Computed values

TaMoN (space group R3m) / HSE06 / density of states within about 0.2 eV of the Fermi level: 0.497 states/eV per atom / mean Fermi velocity: 4.132 10⁵ m/s
Cu1 Ge4 Zr2 (space group Cmcm), (001) face, film thickness 5.6 Å / r²SCAN / density of states within about 0.2 eV of the Fermi level: 0.489 states/eV per atom
Cr1 Nb1 Si1 (space group P-62m), (10-10) face, film thickness 11.4 Å / HSE06 / density of states within about 0.2 eV of the Fermi level: 0.281 states/eV per atom / spin polarisation near the Fermi level: -36.80 % / largest spin moment on one atom: 2.935 μB
Co1 Ni2 Te2 (space group Ibam), (010) face, film thickness 10.4 Å / LDA / density of states within about 0.2 eV of the Fermi level: 0.786 states/eV per atom
Pd1 Y1 Zn1 (space group P-62m), (10-10) face, film thickness 12.5 Å / HSE06 / density of states within about 0.2 eV of the Fermi level: 0.651 states/eV per atom
Hf1 S1 Se3 Sn1 (space group Pm) / rVV10 / density of states within about 0.2 eV of the Fermi level: 0.198 states/eV per atom / shear modulus (Hill average): 15.31 GPa / Young's modulus (Hill average): 38.90 GPa / Poisson's ratio (Hill average): 0.271
Rh3 Sc1 (space group Pm-3m), (111) face, film thickness 4.5 Å / OFR2 / density of states within about 0.2 eV of the Fermi level: 1.691 states/eV per atom
Fe1 Pt4 (space group I4/m) / PBEsol / density of states within about 0.2 eV of the Fermi level: 1.297 states/eV per atom / spin polarisation near the Fermi level: -12.66 % / largest spin moment on one atom: 3.100 μB
Ge1 Mn1 Sr1 (space group P4/nmm) / HSE06 / density of states within about 0.2 eV of the Fermi level: 0.363 states/eV per atom / spin polarisation near the Fermi level: 1.39 % / largest spin moment on one atom: 3.963 μB [experiment: ordered moment = 3.29 μB (for Mn, at a low temperature, by neutron diffraction)]
ZrIrCu (space group Cmcm), (100) surface, 6.3 Å film / HSE06 / density of states within about 0.2 eV of the Fermi level: 0.465 states/eV per atom
Co3 Fe4 (space group R-3m) / r²SCAN+rVV10 / density of states within about 0.2 eV of the Fermi level: 0.390 states/eV per atom / spin polarisation near the Fermi level: -31.63 % / largest spin moment on one atom: 3.007 μB
Pd4 W1 (space group I4/m), (001) face, film thickness 5.7 Å / r²SCAN+SOC / density of states within about 0.2 eV of the Fermi level: 0.874 states/eV per atom
TiCuSb (space group I4/mmm) / HSE06 / density of states within about 0.2 eV of the Fermi level: 0.403 states/eV per atom
Co1 Sc2 Si2 (space group P4/mbm), (100) face, film thickness 15.2 Å / PBEsol / density of states within about 0.2 eV of the Fermi level: 0.756 states/eV per atom
N4 Ti2 V1 Zr1 (space group R-3m), (11-20) face, film thickness 4.5 Å / HISS / density of states within about 0.2 eV of the Fermi level: 0.294 states/eV per atom
Cu4 La3 Ru2 (space group C2/m) / optB88-vdW / density of states within about 0.2 eV of the Fermi level: 0.634 states/eV per atom